Calculated properties

cubic NaCaCdBi (F-43m) | DFT-LDA | volume: 25.8 Å³/atom
monoclinic As<sub>3</sub>PTe<sub>6</sub> (Pm) | PET-OMat-S+D3(BJ) (machine-learned potential) | formation energy: 0.01 eV/atom
rhombohedral Y<sub>2</sub>Rh<sub>3</sub>Si (R-3m) | GGA-PBEsol | resistivity at 300 K: 24.3 μΩ cm
CsClF (I4/mmm) | r²SCAN | electron effective mass: 2.51 m_e
rhombohedral ordered Sc<sub>0.5</sub>Al<sub>0.5</sub>N (R3m) | MVS | theoretical band gap: 3.60 eV
monoclinic AgMnAlTe<sub>3</sub> (Cm) | PBEsol+SOC (remark: not the ground state) | largest spin moment on one atom: 4.220 μB | largest orbital moment on one atom, in size: 0.027 μB
rhombohedral GaS (R-3m) | DFT-LDA | volume: 20.9 Å³/atom [measured: GaS (P63/mmc): volume 21.57 Å³/atom (diffraction)]
trigonal TiSTe (P-3m1) | rVV10 | density of states within about 0.2 eV of the Fermi level: 0.543 states/eV per atom
tetragonal BaCd<sub>2</sub>AgZn (I4mm) | HSE | volume: 26.4 Å³/atom
tetragonal KMgSb (P4/nmm) | r²SCAN (remark: doubtful: it includes the strain energy of another functional's geometry) | formation energy: -0.74 eV/atom
tetragonal CuHf<sub>2</sub>Bi<sub>3</sub> (P-4m2) | OFR2 | density of states within about 0.2 eV of the Fermi level: 0.588 states/eV per atom
orthorhombic ZrCu<sub>2</sub>Ni<sub>2</sub>Ga (Imm2), ε<sub>biax</sub> = +0.5% in the (001) plane | r²SCAN | density of states within about 0.2 eV of the Fermi level: 0.695 states/eV per atom | energy relative to the unstrained cell: 0.382 meV/atom | mean in-plane stress, positive in tension: 0.955 GPa
rhombohedral LiHF<sub>2</sub> (R-3m) | r²SCAN | lowest optical phonon at the zone centre (negative if imaginary): 163.1 cm⁻¹ | mean electronic relative permittivity: 1.879 | long-wavelength refractive index (mean over directions): 1.371 | birefringence (extraordinary less ordinary index): 0.097 [measured: refractive index 1.408 (at 589 nm, greatest principal value)]
orthorhombic Mn<sub>2</sub>SnS<sub>4</sub> (Cmmm) | PBEsol+DMFT | theoretical band gap: 0.70 eV
monoclinic SnP (C2/m) | r2SCAN+rVV10 | mean distance from P to its 3 nearest neighbours: 2.554 Å
monoclinic CaC<sub>2</sub>N<sub>2</sub>Se<sub>2</sub> (C2/c), under uniaxial strain of +3.6% in the [010] direction | r2SCAN+D3(BJ) | theoretical band gap: 3.30 eV